{"formula": "TiCu2Al", "sg": "Fm-3m, #225", "case": "-0.8% biaxial strain in the (001) plane", "xc": "DFT (r2SCAN)", "cell volume per atom [A^3/atom]": 13.3, "observed": "unstrained TiCu2Al (Fm-3m): volume 13.66 Å³/atom (diffraction)"}
{"formula": "KPt2As2", "sg": "I4/mmm, #139", "xc": "DFT (r2SCAN)", "cell volume per atom [A^3/atom]": 23.1}
{"formula": "HfSn3SSe7", "sg": "P3m1", "xc": "r²SCAN+D3(BJ)", "cell volume per atom [A^3/atom]": 25.6}
{"formula": "Cu5Si", "sg": "P-62m, #189", "xc": "PET-OMat-S (machine-learned potential)", "cell volume per atom [A^3/atom]": 11.8}
{"formula": "BaSrPt2Ge6", "sg": "Amm2, #38", "case": "-1% uniaxial strain along [001]", "xc": "DFT (PBEsol)", "cell volume per atom [A^3/atom]": 20.6}
{"formula": "GaAl4N5", "sg": "I4/m, #87", "case": "at 16 GPa", "xc": "r²SCAN+D4", "cell volume per atom [A^3/atom]": 8.0}
{"formula": "UNI", "sg": "P4/nmm", "xc": "rVV10", "cell volume per atom [A^3/atom]": 24.5, "observed": "volume 24.43 Å³/atom (diffraction)"}
{"formula": "W3Te4", "sg": "P63/m, #176", "xc": "DFT (r2SCAN)", "cell volume per atom [A^3/atom]": 24.5}